Calculated properties

* PdAuBi3 in P21/m, slab: large: DFT-r2SCAN (remark: +0.64 eV on another face) adsorption energy of H less that of CO by r2SCAN 0.95 eV
* BiCuBr₄(102) surface in No. 91: DFT-r2SCAN surface energy 0.1 J/m²
* cadmium gallium selenide (CdGa₂Se₄) in No. 146: DFT-HSE06 calculated band gap 2.4 eV; vs measured: CdGa2Se4 (I-4): band gap = 2.43 eV
* vacancy-ordered double perovskite rubidium hexaiodoplatinate: DFT-HSE06 calculated least direct gap 1.21 eV; vs measured: band gap = 1.33 eV (powder)
* MgIn₁₀Se₁₆ in No. 115: r²SCAN+rVV10 density 5.66 g/cm³, energy above competing phases 6 meV/atom, cohesive energy 3.38 eV/atom
* Co₃Ge₂ in No. 62: DFT-r2SCAN bulk modulus 163 GPa
* CsTh₄Al₃Si₇ in No. 187: DFT-r2SCAN surface energy of the lowest termination of the easiest face 0.19 J/m², work function of the lowest termination of the easiest face 2.21 eV
* bismuth(III) oxide (Bi₂O₃) in No. 86: DFT-r2SCAN binding energy of a hydrogen-like donor 3.7 meV, orbital radius of a hydrogen-like donor 49.6 Å, static permittivity that screens a point charge 39.4
* Ni₈MnO₉ in No. 162: r²SCAN+U volume 9 Å³ per atom
* GaIr₂O₆ in No. 65: DFT-r2SCAN largest atomic moment 0.59 μB, magnetisation 0.00 T, size of the spin polarisation at Fermi level 0.00 %, lead of parallel spins over the best other order -38 meV per magnetic atom
* cadmium orthoborate (Cd₃(BO₃)₂) in No. 58: DFT-r2SCAN density 5.82 g/cm³, energy above competing phases -10 meV/atom, cohesive energy 4.86 eV/atom
* Y4C5 in Pbam, (110) surface: r²SCAN+rVV10 surface energy 1.3 J/m²